Simulation summary

1. orthorhombic LiGdSi2N4 (Pca21): r2SCAN+U ΔSCF, scaled to measurement estimated lowest 4f→5d absorption energy of Ce³⁺ 2.39 eV
2. Ru2Pt (R-3m): r2SCAN meta-GGA total magnetic moment per atom 0.00 μ_B/atom
3. orthorhombic Sn4Os3O14 (Pmn21): r2SCAN meta-GGA bulk elastic modulus 238 GPa
4. ZrCuSiAs-type LaZnAsO: HSE06 hybrid DFT computed smallest valence-to-conduction band separation at the same k-point 1.35 eV, computed band gap including spin-orbit coupling 1.24 eV, density ρ 6.41 g cm⁻³, signed distance to the hull of all other phases (positive above) -119 meV/atom [expt.: band gap = 1.5 eV (tetragonal ZrCuSiAs-type, quoted from earlier work)]
5. orthorhombic Y8HfN11 (Cmm2): r2SCAN meta-GGA total magnetic moment per atom 0.00 μ_B/atom
6. Na3ScIn2S6 (C2/m): r2SCAN meta-GGA density ρ 3.57 g cm⁻³, signed distance to the hull of all other phases (positive above) 19 meV/atom, cohesive energy 3.87 eV atom⁻¹
7. LaSc2O4 (C2/m): r2SCAN meta-GGA E_f -3.56 eV atom⁻¹
8. orthorhombic Zr5CSb3 (Pnma): r2SCAN meta-GGA E_f -0.69 eV atom⁻¹
9. HfNiPb (F-43m), neutral Ni vacancy: r2SCAN meta-GGA M_tot(with vacancy) − M_tot(pristine) 0.00 μB
10. (11-1) monoclinic TiWO5 surface (Cc): r2SCAN meta-GGA (remark: may be polar) E_surf 0.55 J m⁻²
11. Cs2CaH4 (I4/mmm): r2SCAN+rVV10 bulk elastic modulus 18 GPa
12. (111) cubic HfNi12Zn3 surface (Im-3m): RPBE energy of nitrogen adsorption with the revised Perdew–Burke–Ernzerhof (RPBE) functional -0.35 eV
13. orthorhombic H2SiCO (I212121): r2SCAN+rVV10 total magnetic moment per atom 0.00 μ_B/atom
14. BaCa2N2 (P-3m1): r2SCAN meta-GGA mean atomic volume 20.0 Å³ per atom
15. MoAs2 (C2/m), (20-1) surface: r2SCAN meta-GGA E_ads(H) from r2SCAN 0.05 eV, OH adsorption energy (r2SCAN) 0.36 eV, ΔE(H*) − ΔE(OH*) computed with r2SCAN -0.31 eV
16. trigonal BaPbSb2(PO4)4(P2O7) (P3): HSE06 hybrid DFT computed Eg 2.16 eV